Calculated properties

Crystal; Space group; System; measured; Functional; Remark; Result
ordered W0.5Mo0.5Se1.75Te0.25; No. 8; -; -; rVV10; -; theoretical electronic band gap 0.8 eV
NbW2; No. 69; -; -; DFT (PBEsol); -; "density of states within about 0.2 eV of the Fermi energy 0.447 states/eV per atom; average vF 8.061 10⁵ m/s; isotropically averaged Drude plasma energy 7.365 eV; ⟨ρλ⟩ (orientational average) 8.277 10⁻¹⁶ Ω m²"
ordered In1.5Al1.5N2P; No. 156; at p = 6 GPa; -; DFT (r2SCAN); -; mean atomic volume 15 Å³/atom
ordered Sc0.75In0.25N; No. 12; at p = 3 GPa; -; DFT (PBE); -; mean atomic volume 12 Å³/atom
ordered Hg0.4Cd0.6S0.8Se0.2; No. 160; -; -; PET-MAD-S 1.6 (machine-learned potential); -; lowest zone-center optical phonon frequency (negative if imaginary) 19.62 cm^-1
ordered HfTe0.5Se0.5S; -; sheet; -; DFT (r2SCAN); -; harmonic mean of the directional hole effective masses 0.236 m_0
RuNbO4; Cmmm; -; -; SevenNet-0 (machine-learned potential); -; mean atomic volume 12 Å³/atom
ordered Si0.5Ge0.25Sn0.25; No. 25; +2% axial strain in the [001] direction; -; PBE0; -; theoretical lowest direct bandgap 1.602 eV
SbP; -; sheet, +1.5% biaxial strain in its plane; -; PET-OMat-S (machine-learned potential); -; "E_strain 3.329 meV/atom; average in-plane stress (tensile positive) 0.715 N/m"
Fe2CoMn; R3m; -; -; DFT (PBE); doubtful; "a-axis length 2.485 angstrom; cell length c 24.46 angstrom; density 8.591 g/cm^3; mean nearest-neighbor separation 2.462 angstrom; d_min(Mn–first shell) 2.439 angstrom; longest center-to-vertex distance in the Mn coordination polyhedron 2.488 angstrom"
Cr5NiTe6; No. 164; -; -; PET-OMat-S (machine-learned potential); without LO-TO splitting; ω_max(Γ) 197 cm^-1
Hf4Ni7Ge6; No. 229; +1.6% axial strain in the [001] direction; -; DFT (LDA); -; density of states within about 0.4 eV of the Fermi energy 0.736 states/eV per atom
ordered AlTe0.5S0.5; No. 69; -; -; DFT (r2SCAN); -; mean atomic volume 26 Å³/atom
h-BN; No. 194; (0001) plane strained biaxially by -3%; -; DFT (r2SCAN); -; me* 0.55 m_0
Rb2S3; No. 36; -; -; HSE06@PBE; -; theoretical electronic band gap 2.3 eV
α-quartz GeO2; -; +1.5% axial strain in the [1-100] direction; -; WC; doubtful; harmonic mean of the directional hole effective masses 8.117 m_0
RuSi; No. 198; same cell size and shape as NiSi; unstrained RuSi (P213): band gap = 0.31 eV (activated resistivity); DFT (PBE); -; theoretical electronic band gap 0.2 eV
VOBr; -; sheet, same cell size and shape as TiOBr; -; DFT (r2SCAN); -; E_vac − E_VBM 5.8 eV
Ni7Si4; P-6m2; +1% biaxial strain in the (0001) plane; -; DFT (r2SCAN); -; theoretical electronic band gap 0.0 eV
ordered AuCl0.5Br0.5; No. 38; -; -; DFT (PBEsol); -; "density 10.15 g/cm^3; mean nearest-neighbor separation 2.745 angstrom; a-axis length 3.559 angstrom; b 4.020 angstrom; average Au-site bond length (first coordination sphere) 2.892 angstrom"
CsPbI2Br; No. 123; at p = 4 GPa; -; DFT (PBEsol); -; lowest zone-center optical phonon frequency (negative if imaginary) -27.77 cm^-1
Mg2Zn; No. 155; -; -; DFT (PBE); -; "density 3.195 g/cm^3; mean nearest-neighbor separation 2.983 angstrom; a-axis length 5.311 angstrom; cell length c 14.55 angstrom; smallest separation between any zinc atom and another atom 2.978 angstrom"
ordered Ta0.25Nb0.75Co3; No. 25; -; -; DFT (PBEsol); -; mean atomic volume 12 Å³/atom
B1 YS; -; same cell size and shape as ErS; -; DFT (PBEsol); -; "density of states within about 0.2 eV of the Fermi energy 0.472 states/eV per atom; average vF 8.466 10⁵ m/s"
ordered W0.5Mo0.5SeTe; No. 187; (0001) plane strained biaxially by -1.5%; -; PBE+D3(BJ); -; mean atomic volume 21 Å³/atom
TlAu3S2; C2/m; -; -; DFT (PBE); -; theoretical electronic band gap 0.8 eV
Fe3Ag3Se4; Cm; -; -; DFT (PBE); -; net spin moment 1.0 μB/atom
ordered Ge0.25Si0.75; No. 115; -; -; MACE-MPA-0 (machine-learned potential); -; lowest zone-center optical phonon frequency (negative if imaginary) 135.5 cm^-1
perovskite KTaO3; -; (001) plane strained biaxially by -2.4%; unstrained KTaO3 (Pm-3m): volume = 12.69 Å³/atom (298 K, diffraction); PET-OMat-S (machine-learned potential); -; mean atomic volume 13 Å³/atom
Mg3Mn9O16; C2; -; -; DFT (r2SCAN); -; net spin moment 0.2 μB/atom
K2TiMoO6; No. 123; -; -; PET-OMat-S (machine-learned potential); -; mean atomic volume 12 Å³/atom
LuYAl2O6; No. 123; at p = 4 GPa; -; DFT (PBE); -; theoretical lowest direct bandgap 3.657 eV